| Compound | Space group | System | measured | Theory | Remark | Result |
|---|---|---|---|---|---|---|
| Ru₂Co₂PdSi₁₀ | R3m | - | - | DFT (r2SCAN) | - | density of states within about 0.4 eV of the Fermi level 0.334 states/eV per atom |
| ordered Ga₀.₅Al₀.₅P | P3m1 | - | - | GFN1-xTB (tight binding) | - | volume 21.9 Å³/atom |
| ordered WS₁.₅Se₀.₅ | Cm | pressurized to 4 GPa | - | PBE+D3(BJ) | doubtful | mean electron mass 0.45 m_e |
| scheelite-type silver perrhenate | - | (100) in-plane biaxial strain of +2.4% | - | WC | - | mean electron mass 1.03 m_e |
| boron nitride (BN) | P-6m2 | - | BN (hexagonal, AA' stacking, P63/mmc): highest zone-centre phonon = 1366 cm⁻¹ (Raman spectroscopy) | GFN1-xTB (tight binding) | without LO-TO splitting | top optical phonon 1255 cm-1 |
| Co₂OS | P-6m2 | - | - | DFT (r2SCAN) | - | lowest optical phonon at the zone centre (negative if imaginary) 144.2 cm⁻¹ |
| Hf₂WTiO₈ | Cmmm | - | - | PET-OMat-S (machine-learned potential) | - | volume 12.2 Å³/atom |
| Zr₂WMo₃N₆ | P3m1 | - | - | PET-OMat-S (machine-learned potential) | without LO-TO splitting | top optical phonon 834 cm-1 |
| InBAlN₃ | P2₁ | - | - | DFT (PBE) | - | hole mass (harmonic mean over directions) 0.961 m_e |
| Ca2ZrTiO6 | I4/m | - | - | DFT (r2SCAN) | doubtful | mean electron mass 1.02 m_e |
| CdHgZnTe₃ | P3m1 | (0001) in-plane biaxial strain of -3.6% | - | PET-MAD-S 1.6 (machine-learned potential) | - | volume 31.5 Å³/atom |
| Lu₂AlN₃ | P-3m1 | pressurized to 3 GPa | - | DFT (PBE) | - | volume 11.7 Å³/atom |
| Cs₂PbGeCl₆ | Fm-3m | - | - | WC | - | calculated band gap 1.21 eV |
| Al₄PBi₂Sb | Pmm2 | - | - | DFT (PBE) | doubtful: it includes the strain energy of another functional's geometry | energy of formation -0.10 eV/atom |
| Ge₃SSeTe | Cm | under +2.25% shear between [010] and [001] | - | DFT (PBE) | - | mean distance to the nearest neighbour 2.615 Å; shortest distance from S to its first shell of neighbours 2.503 Å; longest distance from S to its first shell of neighbours 2.604 Å |
| Hf₃Si₃N₈ | R3 | uniaxial [1-100] strain of +1.5% | - | DFT (PBEsol) | - | energy relative to the unstrained cell 1.269 meV/atom; uniaxial stress, positive in tension 2.389 GPa |